Computed values

In experiments on ZnCo2O4 (Fd-3m), the highest zone-centre phonon is 717.8 cm⁻¹ (film, resonance Raman). At the BEEF-vdW level, zinc cobaltite (ZnCo2O4) (Fd-3m) (remark: without LO-TO splitting) shows a highest Γ-point phonon frequency of 666 cm-1.

Measurements on Ba3Ho2P4S16 (Pbcn) find a volume of 24.58 Å³/atom (293 K, diffraction). According to DFT (PBEsol), Ba3Ho2P4S16 (Pbcn) has a volume per atom of 24.0 Å³ per atom.

When WNa3O4Cl (P4/nmm) is measured, the volume is 16.83 Å³/atom (293 K, diffraction). According to LAK, WNa3O4Cl (P4/nmm) has a volume per atom of 16.1 Å³ per atom.

When LaTi2Al20 (Fd-3m) is measured, the volume is 17.52 Å³/atom (298 K, diffraction). At the optB88-vdW level, LaTi2Al20 (Fd-3m) shows a volume per atom of 17.5 Å³ per atom.

According to PBE0, Mn3Al2Si3O12 (Ia-3d) has a computed band-gap energy of 6.14 eV.

Experiment gives Cs2Ba3P4O14 (P212121) a volume of 17.60 Å³/atom (296 K, diffraction). According to r2SCAN meta-GGA, Cs2Ba3P4O14 (P212121) has a volume per atom of 17.8 Å³ per atom.

As measured, PtTi (Pmma) has a = 4.55 Å (powder, X-ray diffraction, on the paper's own axes). According to r2SCAN+D3, B19 PtTi has a cell length a of 4.569 angstrom, a length of lattice vector b of 2.759 angstrom and a lattice parameter c of 4.823 angstrom.

In experiments on Y2C (R-3m), the volume is 22.71 Å³/atom (diffraction). According to SCAN, anti-CdCl2-type diyttrium carbide has a volume per atom of 23.1 Å³ per atom.